First-principles data

## LiAgCu16 (space group C2/m)
PET-MAD-S 1.6 (machine-learned potential) results
volume: 11.9 Å³ per atom

## La2Y2Ge2O (space group I4/mmm)
MACE-MPA-0 (machine-learned potential) results
volume: 24.5 Å³ per atom

## Cd2SnO4 (space group Pbam, No. 55)
DFT-PBEsol results
volume: 12.6 Å³ per atom
lab value: volume 12.51 Å³/atom (diffraction)

## MgSe2 (space group C2/m, No. 12)
DFT (LDA) results
volume: 24.1 Å³ per atom

## Au4Ag3Cd2 (space group C2/m)
hybrid DFT (HSE06) results
volume: 18.1 Å³ per atom

## MoCoNi2Si5 (space group Imm2, No. 44)
DFT-PBEsol results
volume: 13.3 Å³ per atom

## Ca2Pd2Ga (space group C2/c)
DFT-PBEsol results
volume: 20.8 Å³ per atom

## BaScTe3 (space group C2/m, No. 12)
DFT (r2SCAN) results
remark: doubtful: it relaxed to a cell whose proportions differ from the given one's by over 8%
volume: 38.3 Å³ per atom

## Ba3O (space group Cmme, No. 67)
DFT (r2SCAN) results
volume: 55.6 Å³ per atom

## Yb2Ni4SnPb (space group P4/mmm, No. 123)
hybrid DFT (HSE06) results
volume: 18.0 Å³ per atom

## Al12CoNi2 (space group C2/m, No. 12)
PET-OMat-S (machine-learned potential) results
volume: 15.3 Å³ per atom

## Cs2CaF4 (space group I4/mmm)
DFT-PBEsol results
volume: 21.0 Å³ per atom

## Cd5SeTe4 (space group Imm2, No. 44)
bond-order (force field) results
volume: 32.6 Å³ per atom

## MoPt2S5Te (space group Cm)
r2SCAN+rVV10 results
volume: 21.0 Å³ per atom

## ZnSe (space group Pmmn, No. 59)
DFT-PBEsol results
volume: 24.3 Å³ per atom
lab value: ZnSe (F-43m): volume 22.55 Å³/atom (diffraction)

## Ti2SnS6 (space group P-31m, No. 162)
rev-vdW-DF2 results
volume: 20.3 Å³ per atom

## CdMg3S3Se (space group Amm2)
DFT-PBEsol results
volume: 23.9 Å³ per atom

## BaCo2P4 (space group I4/mmm, No. 139)
MACE-MPA-0 (machine-learned potential) results
volume: 17.5 Å³ per atom

## Mg3RhCu2 (space group P-3m1)
r2SCAN+D3(BJ)-ATM results
volume: 14.8 Å³ per atom

## GaNbO4 (space group P2/c, No. 13)
SevenNet-l3i5 (machine-learned potential) results
volume: 11.1 Å³ per atom
lab value: GaNbO4 (C2): volume 12.59 Å³/atom (diffraction)

## HBiSe2O6 (space group Cc)
HSE06+D3 results
volume: 15.2 Å³ per atom

## MgAl2SnO6 (space group R3, No. 146)
DFT (r2SCAN) results
volume: 9.7 Å³ per atom

## ReNi4 (space group I4/m, No. 87)
hybrid DFT (HSE06) results
volume: 11.1 Å³ per atom

## InGa3AsBi3 (space group Amm2)
PET-OMat-S (machine-learned potential) results
volume: 32.6 Å³ per atom

## TiWRu3Co3 (space group P-4m2)
DFT-PBEsol results
volume: 12.5 Å³ per atom

## CaCu2S2 (space group P-3m1, No. 164)
DFT-PBEsol results
volume: 16.5 Å³ per atom

## K2OsRuO6 (space group R-3m, No. 166)
PET-OMat-S (machine-learned potential) results
volume: 12.1 Å³ per atom

## In2Cu2BiSb (space group P-4m2, No. 115)
DFT-PBEsol results
volume: 22.4 Å³ per atom

## Mg7ScRh2Ag6 (space group I4mm, No. 107)
r2SCAN+rVV10 results
volume: 17.2 Å³ per atom

## Y2RhSn (space group P21/m)
r2SCAN+D3(BJ) results
volume: 24.5 Å³ per atom

## Sc4MoAl3 (space group Fmmm, No. 69)
DFT-PBEsol results
volume: 18.6 Å³ per atom

## NaCuZnSnS4 (space group I-4, No. 82)
HSEsol results
volume: 21.7 Å³ per atom